DFT results

[GGA-PBEsol] Pb₂SnS₂Se (Imm2), +1% uniaxial strain along [100]: calculated Eg = 0.00 eV
[GGA-PBEsol] Ba₂RuNbO₆ (P4/mmm), +1% uniaxial strain along [110]: calculated Eg = 0.00 eV
[LAK] LiNbO3-type InFeO₃, +2% biaxial strain in the (11-20) plane (remark: not the ground state): calculated Eg = 1.48 eV
[PBE0] In₂Ga₃AlAs₆ (P3m1), +1% biaxial strain in the (0001) plane: calculated Eg = 1.43 eV
[GLLB-SC] InGa3Al2As6 (C2), +5.4% shear strain between [001] and [010]: calculated Eg = 0.87 eV
[HSE06@PBE] Li₅SbO₅ (C2/m): calculated Eg = 4.78 eV
[r²SCAN] Li₂RhGaO₄ (P3̄m1), on the lattice of Li2RhScO4: calculated Eg = 0.64 eV
[revPBE] Ni₃Cu₃Sn₂ (Pm), at 3 GPa: calculated Eg = 0.00 eV
[r²SCAN] rhombohedral perovskite lanthanum gallate, started as R-3c: calculated Eg = 4.08 eV [expt.: LaGaO3 (orthorhombic perovskite, Pnma): band gap 4.4 eV]
[HSE] CsAgP₂S₆ (Imm2): calculated Eg = 1.98 eV
[MS2] silver indium telluride (P4̄m2), at 0.5 GPa (remark: doubtful: so small a gap may close between the k-points): calculated Eg = 0.04 eV [expt.: AgInTe2 (I-42d) at ambient pressure: band gap 0.96 eV]
[GGA-PBE] Li2TaSbO6 (P4/m), at 3 GPa: calculated Eg = 1.77 eV
[PW91] lanthanum tantalate (P4̄m2): calculated Eg = 2.03 eV
[GGA-PBE] rock-salt sodium bromide: calculated Eg = 4.06 eV [expt.: band gap 7.1 eV]
[r²SCAN] YNi₂Si₂ (I4/mmm), +1% uniaxial strain along [001]: calculated Eg = 0.00 eV
[GW (G0W0 from PBE)] ordered Mg₀.₅Zn₀.₅O (P3m1), at 8 GPa: calculated Eg = 3.68 eV [expt.: Mg0.5Zn0.5O (alloy, P63mc): band gap 4.5 eV (film)]
[GGA-PBE] aluminum antimonate (P3₂21): calculated Eg = 2.75 eV
[GGA-PBE] Ir₂RhNiAl₄ (P4mm), +0.75% biaxial strain in the (001) plane: calculated Eg = 0.00 eV
[GGA-PBEsol] Ba2ScNbO6 (Pmm2): calculated Eg = 1.13 eV
[GGA-PBEsol] YScTa₂O₈ (Cm): calculated Eg = 3.69 eV
[HSE] ZrSnO4 (Cmmm): calculated Eg = 3.67 eV
[HSEsol] sodium manganese trifluoride (Pm3̄m): calculated Eg = 3.61 eV
[HSE06@PBE] K₃Li₃PAs (R3m), +0.8% biaxial strain in the (0001) plane: calculated Eg = 1.74 eV
[GGA-PBEsol] Ni₂Cu₃Al₂ (R3m), -3% biaxial strain in the (0001) plane, other dimensions held: calculated Eg = 0.00 eV
[PBEsol+D3(BJ)] moissanite-6H (silicon carbide), +1% biaxial strain in the (0001) plane: calculated Eg = 1.89 eV [expt.: unstrained SiC (α (mainly 6H), P63mc): band gap 2.86 eV (298 K)]
[WC] GaInBN₃ (P3m1): calculated Eg = 0.72 eV
[HSE06@PBE] Ga₂AlAs₃ (Imm2): calculated Eg = 1.37 eV
[DFT-LDA] In2Al2GaN5 (C2): calculated Eg = 1.53 eV
[HSE] ordered Hf₀.₇₅Zr₀.₂₅Se₂ (C2/m), +1% biaxial strain in the (100) plane: calculated Eg = 1.14 eV
[GGA-PBE] W₄Mo₃ (Fmm2), -1.5% biaxial strain in the (001) plane: calculated Eg = 0.00 eV
[PBE0@PBE] fluorite cadmium fluoride (Fm3̄m), on the lattice of CaF2: calculated Eg = 5.84 eV [expt.: unstrained CdF2 (Fm-3m): band gap 8.0 eV (approximate value)]
[GW (G0W0 from PBEsol)] Ga₄AlAs₄Sb (Imm2), -2.4% uniaxial strain along [001]: calculated Eg = 0.82 eV